DFT results

When ordered AgCl0.5Br0.5 (P4/mmm, No. 123) is calculated with GFN1-xTB (tight binding), the volume is 23.5 Å³ per atom.

When 1T-hafnium diselenide (uniaxially strained by -0.5% along [11-20]) is calculated with PBE+D3(BJ), the volume is 24.1 Å³ per atom.

When NiPdSi2 (P21) (at 12 GPa) is calculated with PET-OMat-S (machine-learned potential), the volume is 12.2 Å³ per atom.

We ran SevenNet-0 (machine-learned potential) on F4 Fe1 Sn1 (Cmmm, No. 65) and found that its volume is 15.6 Å³ per atom.

We ran GFN1-xTB (tight binding) on Ag3 Br2 Cl1 (P-3m1, No. 164) and found that its volume is 24.0 Å³ per atom.

We ran PBE on Al6 Co2 Ir1 (P4/mmm, No. 123) (at 4 GPa) and found that its volume is 15.3 Å³ per atom.

When Al2 Ni1 Ta1 (I4/mmm, No. 139) (at 6 GPa) is calculated with PBEsol, the volume is 14.0 Å³ per atom.

When Fe1 Mn1 Ni6 (Cmmm, No. 65) is calculated with MEAM (force field), the volume is 11.3 Å³ per atom.

We ran MACE-MPA-0 (machine-learned potential) on F4 In1 Ru1 (P-43m, No. 215) and found that its volume is 19.9 Å³ per atom.

Experimentally, unstrained NiSi2 (Fm-3m) has a volume of 13.17 Å³/atom (diffraction). We ran GFN1-xTB (tight binding) on fluorite-type nickel disilicide (+2% biaxial strain parallel to (110)) and found that its volume is 15.2 Å³ per atom.

When C4 Nb4 Ta3 V1 (P3m1, No. 156) is calculated with PBEsol, the volume is 13.4 Å³ per atom.

Experiment gives MgTe (P63mc) a volume of 33.00 Å³/atom (diffraction). We ran PBE+D3 on MgTe (Fm-3m) (started as P3221) and found that its volume is 25.9 Å³ per atom.

When Pt4GeSi3 (R3m) is calculated with r²SCAN, the volume is 15.2 Å³ per atom.

When WS3 (P6/mmm) (at 1 GPa) is calculated with SevenNet-0 (machine-learned potential), the volume is 26.9 Å³ per atom.

When Ir6PbGe (P-6m2) is calculated with PBE (remark: doubtful), the volume is 15.6 Å³ per atom.

Measurements on FeB4 (Pnnm) find a volume of 7.28 Å³/atom (diffraction). When orthorhombic iron tetraboride is calculated with PET-OMat-S (machine-learned potential), the volume is 7.2 Å³ per atom.

When In3GaSe4 (P3m1) is calculated with PET-OMAD-S+D3(BJ) (machine-learned potential), the volume is 26.3 Å³ per atom.

When SnSi3O8 (C2/m) (C2/m order) is calculated with SevenNet-0+D3(BJ) (machine-learned potential), the volume is 8.9 Å³ per atom.

We ran LDA+U on Au1 Cl1 I1 Na1 (Pmm2, No. 25) and found that its volume is 24.9 Å³ per atom.

We ran PET-OMat-S+D3(BJ) (machine-learned potential) on Br7 Cl1 Ta1 Y1 (P1, No. 1) (-2.4% biaxial strain parallel to (100)) and found that its volume is 31.8 Å³ per atom.

We ran rVV10 on MoSe3 (molybdenum triselenide) (P21/m, No. 11) and found that its volume is 27.8 Å³ per atom.

When CuAu-ordered In0.5Ga0.5Sb is calculated with AM05, the volume is 32.3 Å³ per atom.

When Bi1 Lu1 O6 Sc2 (R32, No. 155) is calculated with PBE, the volume is 13.0 Å³ per atom.

When Ge1 Ni3 Si3 Ta1 (Pm, No. 6) is calculated with r²SCAN, the volume is 13.3 Å³ per atom.

When Hf2Sn2PI (P4mm) is calculated with r²SCAN, the volume is 22.5 Å³ per atom.

When Ge6SeTe5 (Cm) (+1% biaxial strain in the (001) plane) is calculated with SCAN, the volume is 26.5 Å³ per atom.

When delafossite PtCoO2 (uniaxially strained by -1.5% along [11-20]) is calculated with PET-OMat-S (machine-learned potential), the volume is 10.4 Å³ per atom.

When O6 Si2 Zr1 (C222, No. 21) (+3.6% biaxial strain parallel to (001)) is calculated with rigid-ion Morse (force field), the volume is 18.0 Å³ per atom.

Experimentally, unstrained SnSb (Fm-3m) has a volume of 28.79 Å³/atom (diffraction). When rock-salt tin antimonide (uniaxially strained by +0.5% along [001]) is calculated with LDA, the volume is 27.6 Å³ per atom.

When unstrained CuCl (P63mc) is measured, the volume is 21.25 Å³/atom (diffraction). We ran GFN1-xTB (tight binding) on wurtzite CuCl (P63mc) (-1% biaxial strain in the (0001) plane) and found that its volume is 20.7 Å³ per atom.

In the lab, unstrained ZnS (P63mc) shows a volume of 19.81 Å³/atom (diffraction). When wurtzite ZnS (P63mc) (-0.8% biaxial strain in the (0001) plane) is calculated with revPBE, the volume is 20.4 Å³ per atom.

When Ag3Ni3Sn2 (P-4m2) is calculated with PBEsol, the volume is 15.1 Å³ per atom.